Simulation summary

Ni8Co3Ge(PO4)8 (P1) was studied in r2SCAN+U (remark: the magnetic order is undecided), where its largest atom-resolved magnetic moment equals 2.63 Bohr magnetons, its J_s equals 0.02 T and its magnetic energy difference ΔE = E_other − E_FM (lowest-energy other order) equals -4 meV per magnetic atom.
URuGa (No. 189) was studied in PBEsol, where its largest atom-resolved magnetic moment equals 1.29 Bohr magnetons, its J_s equals 0.32 T, its absolute spin polarisation at the Fermi level equals 53 % and its magnetic energy difference ΔE = E_other − E_FM (lowest-energy other order) equals 22 meV per magnetic atom.
Within r2SCAN, Sr2CuGe2O7 (P-421m) is found to have a largest atom-resolved magnetic moment of 0.69 Bohr magnetons, a J_s of 0.00 T and a magnetic energy difference ΔE = E_other − E_FM (lowest-energy other order) of -1 meV per magnetic atom.
Cu23PdO24 (P-1) was studied in r2SCAN+U, where its largest atom-resolved magnetic moment equals 0.65 Bohr magnetons, its J_s equals 0.07 T and its magnetic energy difference ΔE = E_other − E_FM (lowest-energy other order) equals -35 meV per magnetic atom.
Within r2SCAN+U, TiMo7(P2O7)8 (P-1) is found to have a largest atom-resolved magnetic moment of 1.16 Bohr magnetons, a J_s of 0.16 T and a magnetic energy difference ΔE = E_other − E_FM (lowest-energy other order) of 1 meV per magnetic atom.
Within r2SCAN, TiMnPt₂ (No. 139) is found to have a largest atom-resolved magnetic moment of 4.00 Bohr magnetons, a J_s of 0.00 T, an absolute spin polarisation at the Fermi level of 0.00 % and a magnetic energy difference ΔE = E_other − E_FM (lowest-energy other order) of -35 meV per magnetic atom.
Within r2SCAN, Mn₄Fe₃Ga₂ (No. 2) is found to have a largest atom-resolved magnetic moment of 3.53 Bohr magnetons, a J_s of 0.00 T, an absolute spin polarisation at the Fermi level of 0.00 % and a magnetic energy difference ΔE = E_other − E_FM (lowest-energy other order) of -6 meV per magnetic atom.
Y2Rh (I4/mcm) was studied in r2SCAN (remark: the magnetic order is undecided), where its largest atom-resolved magnetic moment equals 0.10 Bohr magnetons, its J_s equals 0.07 T, its absolute spin polarisation at the Fermi level equals 23 % and its magnetic energy difference ΔE = E_other − E_FM (lowest-energy other order) equals 2 meV per magnetic atom.
CePd2Zn9 (I41/amd) was studied in r2SCAN (remark: the magnetic order is undecided), where its largest atom-resolved magnetic moment equals 0.99 Bohr magnetons, its J_s equals 0.00 T, its absolute spin polarisation at the Fermi level equals 0.00 % and its magnetic energy difference ΔE = E_other − E_FM (lowest-energy other order) equals -1 meV per magnetic atom.
Within r2SCAN+U, Ni5O8 (R-3m) is found to have a largest atom-resolved magnetic moment of 1.67 Bohr magnetons, a J_s of 0.00 T and a magnetic energy difference ΔE = E_other − E_FM (lowest-energy other order) of -106 meV per magnetic atom.
Within r2SCAN, CoCu (P3m1) (remark: the magnetic order is undecided) is found to have a largest atom-resolved magnetic moment of 1.94 Bohr magnetons, a J_s of 0.95 T, an absolute spin polarisation at the Fermi level of 46 % and a magnetic energy difference ΔE = E_other − E_FM (lowest-energy other order) of 1 meV per magnetic atom.
orthorhombic CuGeO3 (Pmma) was studied in r2SCAN+rVV10, where its largest atom-resolved magnetic moment equals 0.69 Bohr magnetons, its J_s equals 0.00 T and its magnetic energy difference ΔE = E_other − E_FM (lowest-energy other order) equals -24.1 meV per magnetic atom.
Within HSE06, Cr₂GeO₅ (No. 63) is found to have a largest atom-resolved magnetic moment of 2.38 Bohr magnetons, a J_s of 0.00 T and a magnetic energy difference ΔE = E_other − E_FM (lowest-energy other order) of -19 meV per magnetic atom.
Within r2SCAN, Sc₄CP₂ (No. 55) (remark: the magnetic order is undecided) is found to have a largest atom-resolved magnetic moment of 0.16 Bohr magnetons, a J_s of 0.11 T and an absolute spin polarisation at the Fermi level of 3 %.
YFeW2O8 (P-1) was studied in r2SCAN+U (remark: the magnetic order is undecided), where its largest atom-resolved magnetic moment equals 3.40 Bohr magnetons, its J_s equals 0.25 T and its magnetic energy difference ΔE = E_other − E_FM (lowest-energy other order) equals -16 meV per magnetic atom.
Within r2SCAN, MnPd₅ (No. 65) (remark: the magnetic order is undecided) is found to have a largest atom-resolved magnetic moment of 4.18 Bohr magnetons, a J_s of 0.72 T, an absolute spin polarisation at the Fermi level of 27 % and a magnetic energy difference ΔE = E_other − E_FM (lowest-energy other order) of 3 meV per magnetic atom.
Within r2SCAN, Co₁₃Pd₂ (No. 2) is found to have a largest atom-resolved magnetic moment of 2.09 Bohr magnetons, a J_s of 1.74 T, an absolute spin polarisation at the Fermi level of 68 % and a magnetic energy difference ΔE = E_other − E_FM (lowest-energy other order) of 68 meV per magnetic atom.
Within r2SCAN, Fe₁₃Co₃ (No. 221) is found to have a largest atom-resolved magnetic moment of 2.83 Bohr magnetons, a J_s of 2.51 T, an absolute spin polarisation at the Fermi level of 44 % and a magnetic energy difference ΔE = E_other − E_FM (lowest-energy other order) of 86 meV per magnetic atom.
Within r2SCAN+U, Sc₃MoO₆ (No. 206) is found to have a largest atom-resolved magnetic moment of 1.77 Bohr magnetons, a J_s of 0.00 T and a magnetic energy difference ΔE = E_other − E_FM (lowest-energy other order) of -6 meV per magnetic atom.
HoGa (No. 63) was studied in r2SCAN (remark: 4f moments left out), where its largest atom-resolved magnetic moment equals 0.08 Bohr magnetons, its J_s equals 0.06 T, its absolute spin polarisation at the Fermi level equals 37 % and its magnetic energy difference ΔE = E_other − E_FM (lowest-energy other order) equals 8 meV per magnetic atom. When it is measured, the ordered moment is 8.8 μB (CrB type, for Ho, 3 K, neutron powder diffraction).
Y15CrAu16 (Fm-3m) was studied in r2SCAN (remark: the magnetic order is undecided), where its largest atom-resolved magnetic moment equals 4.18 Bohr magnetons, its J_s equals 0.06 T, its absolute spin polarisation at the Fermi level equals 11 % and its magnetic energy difference ΔE = E_other − E_FM (lowest-energy other order) equals 1 meV per magnetic atom.
Within HSE06, CaCu₃Sn₄O₁₂ (No. 204) (remark: the magnetic order is undecided) is found to have a largest atom-resolved magnetic moment of 0.74 Bohr magnetons, a J_s of 0.16 T and a magnetic energy difference ΔE = E_other − E_FM (lowest-energy other order) of 0.0 meV per magnetic atom.
Sc3CuGa2 (Cmcm) was studied in r2SCAN (remark: the magnetic order is undecided), where its largest atom-resolved magnetic moment equals 0.21 Bohr magnetons, its J_s equals 0.00 T, its absolute spin polarisation at the Fermi level equals 0.00 % and its magnetic energy difference ΔE = E_other − E_FM (lowest-energy other order) equals -2 meV per magnetic atom.
Sr3Fe3SbSi2O14 (P321) was studied in HSE06 (remark: the magnetic order is undecided), where its largest atom-resolved magnetic moment equals 3.85 Bohr magnetons, its J_s equals 0.19 T and its magnetic energy difference ΔE = E_other − E_FM (lowest-energy other order) equals -13 meV per magnetic atom. In the lab, it shows an ordered moment of 4.31 μB (for Fe, 1.8 K, neutron powder diffraction).